{"compound": "triclinic LiMg3Ti7SiO16", "space_group": "P1", "method": "r²SCAN+U", "volume [Å³/atom]": 10.8}
{"compound": "orthorhombic IrSbS", "space_group": "Pca2_1", "expt.": "volume 18.23 Å³/atom (diffraction)", "method": "r²SCAN+rVV10", "volume [Å³/atom]": 18.5}
{"compound": "tetragonal Fe7Ga", "space_group": "I4/mmm", "method": "DFT-r2SCAN", "volume [Å³/atom]": 11.8}
{"compound": "monoclinic Fe3GaB", "space_group": "C2/m", "method": "DFT-r2SCAN", "volume [Å³/atom]": 11.0}
{"compound": "triclinic Mg8Mo16O31N", "space_group": "P1", "method": "r²SCAN+U", "volume [Å³/atom]": 12.1}
{"compound": "tetragonal CaRu2Ge2", "space_group": "P4/nmm", "method": "DFT-r2SCAN", "volume [Å³/atom]": 17.9}
{"compound": "rhombohedral calcium iridate", "space_group": "R-3", "system": "ISPIN = 1", "expt.": "CaIrO3 (Cmcm): volume 11.31 Å³/atom (205 K, diffraction)", "method": "DFT-r2SCAN", "volume [Å³/atom]": 12.6}
{"compound": "monoclinic CaNdSc4O8", "space_group": "P2_1/c", "method": "DFT-r2SCAN", "volume [Å³/atom]": 12.0}
{"compound": "rhombohedral Fe3Ga2Te2", "space_group": "R-3m", "system": "ISPIN = 1", "method": "DFT-r2SCAN", "volume [Å³/atom]": 17.3}
{"compound": "V5Mn4Fe2", "space_group": "P4/mmm", "method": "DFT-r2SCAN", "volume [Å³/atom]": 12.9}
{"compound": "orthorhombic Al2SnS4", "space_group": "Cccm", "method": "r²SCAN+rVV10", "volume [Å³/atom]": 22.3}
{"compound": "cubic ScPd4In3", "space_group": "Im-3m", "method": "DFT-r2SCAN", "volume [Å³/atom]": 17.5}